PBE gives Cu$_2$NiSn (Cmcm) (under biaxial strain of -0.5% in the (001) plane) a cell length a of 5.342 Å, a unit-cell edge length b of 9.571 Å, a length of lattice vector c of 4.351 Å, a density ρ of 9.092 g/cc, a mean nearest-neighbor separation of 2.586 Å and a minimum distance from Ni to its nearest neighbors of 2.628 Å.
PBEsol gives a two-dimensional (2D) nanosheet of ZrTiSn$_2$S$_8$ a cell length a of 6.193 Å, a unit-cell edge length b of 7.231 Å, a mean nearest-neighbor separation of 2.463 Å and a thickness between the outermost atoms of 2.936 Å.
r2SCAN+rVV10 predicts that Ca$_2$SnGeF$_8$ (P4mm) (pressurized to 4 GPa) has a cell length a of 4.063 Å, a length of lattice vector c of 9.235 Å, a density ρ of 4.612 g/cc, a mean nearest-neighbor separation of 2.137 Å, a minimum distance from Sn to its nearest neighbors of 2.103 Å and a first-shell Sn bond distance (max.) of 2.183 Å.
r2SCAN gives Cs$_2$SnBrClI$_4$ (I4mm) a cell length a of 8.227 Å, a length of lattice vector c of 11.36 Å, a density ρ of 4.352 g/cc and a mean nearest-neighbor separation of 3.024 Å.
r2SCAN gives Ba2SrTi3O9 (Cm) (-1% biaxial strain in the (001) plane) a cell length a of 9.681 Å, a unit-cell edge length b of 5.571 Å, a length of lattice vector c of 6.916 Å, a density ρ of 5.787 g/cc, a mean nearest-neighbor separation of 2.078 Å and a minimum distance from Sr to its nearest neighbors of 2.719 Å.
PBEsol predicts that Sc$_3$InGaN$_5$ (I4mm) has a cell length a of 3.162 Å, a length of lattice vector c of 22.34 Å, a density ρ of 5.790 g/cc, a mean nearest-neighbor separation of 2.165 Å, a minimum distance from Sc to its nearest neighbors of 2.123 Å and a first-shell Sc bond distance (max.) of 2.338 Å.
PBEsol predicts that KSnAs (P6$_3$mc) has a cell length a of 4.103 Å, a length of lattice vector c of 12.74 Å, a density ρ of 4.162 g/cc and a mean nearest-neighbor separation of 2.903 Å. In the lab, KSnAs (P63mc) shows a = 4.102, c = 12.816 Å (diffraction).
PBEsol gives spinel ZnCr$_2$O$_4$ (AFM, alternating (001) planes) a cell length a of 8.266 Å, a density ρ of 5.489 g/cc and a mean nearest-neighbor separation of 1.958 Å. When ZnCr2O4 (cubic spinel, Fd-3m) is measured, the density is 5.3 g/cm³ (specific gravity). When ZnCr2O4 (spinel, Fd-3m) is measured, a = 8.321 Å.
PBE gives Ta2GaC MAX phase (P63/mmc) (-1% uniaxial strain along [0001]) a cell length a of 3.133 Å, a length of lattice vector c of 13.49 Å, a density ρ of 12.85 g/cc, a mean nearest-neighbor separation of 2.340 Å, a minimum distance from C to its nearest neighbors of 2.182 Å and a first-shell C bond distance (max.) of 2.182 Å. Experiment gives unstrained Ta2GaC (MAX phase, P63/mmc) a = 3.1, c = 13.57 Å. Experiment gives unstrained Ta2GaC (P63/mmc) a density of 13.05 g/cm³ (theoretical density from lattice parameters).
PBEsol gives Ag$_2$CdSnTe$_4$ (I$\bar{4}$2m) (pressurized to 1 GPa) a cell length a of 6.365 Å, a length of lattice vector c of 12.69 Å, a density ρ of 6.181 g/cc, a mean nearest-neighbor separation of 2.732 Å and a mean distance between the silver site and the 4 closest atoms of 2.710 Å.
PBE+D3(BJ) predicts that HfSSe (P3m1) (+2% uniaxial deformation along [11$\bar{2}$0]) has a cell length a of 3.668 Å, a length of lattice vector c of 5.892 Å, a density ρ of 6.923 g/cc, a mean nearest-neighbor separation of 2.579 Å, a minimum distance from Hf to its nearest neighbors of 2.537 Å and a first-shell Hf bond distance (max.) of 2.684 Å.
r2SCAN predicts that GeSi$_5$ (P$\bar{6}$m2) has a cell length a of 3.854 Å, a length of lattice vector c of 19.12 Å, a density ρ of 2.878 g/cc and a mean nearest-neighbor separation of 2.364 Å.